DFT results

Task: estimate the CHGNet 0.3.0 (machine-learned potential) result for Mn₃Co₃Sn₂ (#38) (biaxial ε∥ = -2%, (001) plane).
Answer: average volume per atom 13.8 Å³/atom

Task: estimate the PBE+D3(BJ) result for SnGeS₄ (#10).
Answer: average volume per atom 20.9 Å³/atom

Task: estimate the PET-MAD-S 1.6 (machine-learned potential) result for GeSnSSe (#123).
Answer: average volume per atom 23.7 Å³/atom

Task: estimate the MACE-MPA-0 (machine-learned potential) result for Zr3N (R-3c).
Answer: average volume per atom 18.2 Å³/atom

Task: estimate the PBEsol result for B3 ZnO (biaxial ε∥ = +1.5%, (111) plane).
Answer: average volume per atom 12.0 Å³/atom
In the lab, unstrained ZnO (P63mc) shows a volume of 11.90 Å³/atom (293 K, diffraction).

Task: estimate the PBEsol result for paraelectric LiNbO₃ (#167) (at p = 1.5 GPa).
Answer: average volume per atom 10.5 Å³/atom
Measurements on LiNbO3 (R-3c) at ambient pressure find a volume of 10.29 Å³/atom (diffraction).

Task: estimate the PBEsol result for Nb₃AsP₂ (#5) (biaxial ε∥ = +0.8%, (100) plane).
Answer: average volume per atom 16.3 Å³/atom

Q: What does MACE-MPA-0 (machine-learned potential) give for Mg₂SnGeO₆ (#8) (biaxial ε∥ = -0.8%, (100) plane)?
A: The average volume per atom is 12.1 Å³/atom.

Q: What does PBE give for Ga₅Al₃N₈ (#8) (Cm configuration, 58% heteroatomic pairs)?
A: The average volume per atom is 11.3 Å³/atom.

Q: What does PBE+D3(BJ) give for P₄SeS₅ (#8)?
A: The average volume per atom is 19.1 Å³/atom.

Task: estimate the PBE result for AgCuAl2 (R3m) (-1% biaxial strain in the (11-20) plane).
Answer: average volume per atom 15.4 Å³/atom

Q: What does PBEsol give for Ge₂Cd₂SeTe₃ (#47)?
A: The average volume per atom is 25.4 Å³/atom.

Task: estimate the PBEsol result for Cs3As5O9 (P31m).
Answer: average volume per atom 22.2 Å³/atom
In the lab, it shows a volume of 21.95 Å³/atom (diffraction).

Task: estimate the MACE-MPA-0 (machine-learned potential) result for orthorhombic tridymite (SiO₂) (#20) (uniaxial strain ∥ [100]: -2.4%).
Answer: average volume per atom 15.3 Å³/atom
In experiments on unstrained SiO2 (C2221), the volume is 15.08 Å³/atom (diffraction).

Q: What does LDA give for 6H-SiC (input structure in space group P63mc)?
A: The average volume per atom is 10.1 Å³/atom.
Experimentally, it has a volume of 10.36 Å³/atom (6-layer polytype, diffraction).

Q: What does SevenNet-0 (machine-learned potential) give for Ta₄NbWCN₅ (#6) (uniaxial strain ∥ [010]: +1.5%)?
A: The average volume per atom is 11.5 Å³/atom.

Q: What does PET-OMat-S+D3(BJ) (machine-learned potential) give for RbCaBr₂I (#51)?
A: The average volume per atom is 39.0 Å³/atom.

Q: What does PBE give for Pt₃PdGeSi₃ (#6)?
A: The average volume per atom is 15.7 Å³/atom.

Task: estimate the AM05 result for CaSnPb₂ (#123).
Answer: average volume per atom 28.6 Å³/atom

Task: estimate the PET-OMat-S (machine-learned potential) result for LaCeNiO₄ (#107) (biaxial ε∥ = +1.5%, (001) plane) (remark: doubtful: it relaxed to a cell whose proportions differ from the given one's by over 8%).
Answer: average volume per atom 13.8 Å³/atom

Q: What does PET-OMat-S (machine-learned potential) give for Cu₄NH (#215)?
A: The average volume per atom is 10.9 Å³/atom.

Task: estimate the PBE+U result for Li₂Ni₂BiO₆ (#20).
Answer: average volume per atom 11.3 Å³/atom

Q: What does GFN1-xTB (tight binding) give for body-centered cubic Ag?
A: The average volume per atom is 19.1 Å³/atom.
In experiments on Ag (Fm-3m), the volume is 17.05 Å³/atom (293 K, diffraction).

Task: estimate the r²SCAN result for KBiHf₂O₆ (#225).
Answer: average volume per atom 13.7 Å³/atom

Task: estimate the PBE result for FeCoSn₂ (#191) (biaxial ε∥ = +2.4%, (0001) plane).
Answer: average volume per atom 18.2 Å³/atom

Q: What does PET-OMat-S (machine-learned potential) give for Mg₂AsBr (#160)?
A: The average volume per atom is 29.9 Å³/atom.

Q: What does PBE give for Al₄SbPAs₂ (#6) (uniaxial strain ∥ [001]: +1.5%)?
A: The average volume per atom is 24.7 Å³/atom.

Task: estimate the PBE result for Fe3CoB4 (Pm) (+1% uniaxial strain along [001]).
Answer: average volume per atom 7.9 Å³/atom

Task: estimate the SevenNet-0 (machine-learned potential) result for Ag₂NiSn (#59) (at p = 20 GPa).
Answer: average volume per atom 15.0 Å³/atom

Q: What does MACE-MPA-0 (machine-learned potential) give for InGaAlSb3 (Imm2)?
A: The average volume per atom is 31.8 Å³/atom.

Task: estimate the PBEsol result for Na₆CS (#187).
Answer: average volume per atom 21.2 Å³/atom

Q: What does PBE give for Si2CGe (P3m1)?
A: The average volume per atom is 15.6 Å³/atom.